Experiment gives BaHfN2 (P4/nmm) a band gap of 2.17 eV (polycrystal, optical absorption edge). With optB88-vdW, we obtain for barium hafnium nitride (BaHfN<sub>2</sub>) in P4/nmm a theoretical band gap of 1.30 eV. With RPA@r2SCAN, we obtain for Li<sub>2</sub>SOH<sub>2</sub> in Pmn2<sub>1</sub> (remark: doubtful: it includes the strain energy of another functional's geometry) an energy of formation of -1.27 eV/atom. With r2SCAN meta-GGA, we obtain for NaZnTeH in R-3m a volume of 21.6 Å³/atom. When CdSiP2 (I-42d) is measured, the formation enthalpy is -108.8 kJ/mol. Calculations on CdSiP<sub>2</sub> chalcopyrite with BEEF-vdW yield an energy of formation of -0.20 eV/atom.